Calculated properties

Formula  Space group  System  Theory  Remark  Theoretical smallest direct gap [eV]  observed
orthorhombic perovskite SrHfO3  Pnma, #62  -  HSE06@PBE  -  6.071  SrHfO3 (Pnma): band gap = 6.1 eV (film, spectroscopic ellipsometry)
ordered Ta1.5Nb0.5O5  Pmm2, #25  +3% uniaxial strain along [001]  GGA-PBEsol  -  2.486  -
GeBi2Sb2Te7  P-3m1, #164  -2.4% biaxial strain in the (0001) plane  MS2  -  0.352  -
wurtzite InP  P6_3mc, #186  -  PBE+D3(BJ)  -  0.641  InP (P63mc): band gap = 1.42 eV (nanostructure, 300 K, photoluminescence)
zinc blende GaN  -  at 4.5 GPa  HSE  -  2.983  GaN (F-43m) at ambient pressure: band gap = 3.28 eV
ordered In0.5Al0.5P0.5As0.5  Pm, #6  -1.5% uniaxial strain along [010]  HSE06@PBE  -  1.623  -
Pd3Nb2Se8  Pbam, #55  -  GGA-PBEsol  -  0.553  -
Bi2Se3  -  sheet  revPBE+D3(BJ)  -  1.369  -
zinc blende ZnS  F-43m, #216  -  GW (G0W0 from PBE)  -  3.120  band gap = 3.68 eV (zincblende, 300 K)
beta-SnSe  -  -3% uniaxial strain along [100], other dimensions held  GLLB-SC  doubtful  0.849  unstrained SnSe (orthorhombic layered, Pnma): smallest direct gap = 1.06 eV (single crystal, 300 K, spectroscopic ellipsometry)
HfS2  P-3m1, #164  on the lattice of HfSe2  DFT-LDA  -  1.774  -
BiSbSeTe2  R3m, #160  -  HSE  -  0.235  -
wurtzite CdTe  -  -  GW (G0W0 from PBE)  -  1.527  CdTe (P63mc): band gap = 1.47 eV (film, UV-Vis absorption)
Hf3N2O3  Cmcm, #63  -  rev-vdW-DF2  -  3.583  -
BiSbSe3  -  2D form, +2% biaxial strain in its plane  HSE  -  1.434  -
ordered Cd0.5Zn0.5Te  P3m1, #156  -  PBE+D3  -  0.829  -